Compound; measured; Theory; Remark; Highest optical phonon frequency at Γ [cm⁻¹]
LiNbO3-type MgSiO₃; MgSiO3 (R-3): highest zone-centre phonon 802 cm⁻¹ (powder, 293 K, Raman spectroscopy); MACE-MPA-0 (machine-learned potential); without LO-TO splitting; 823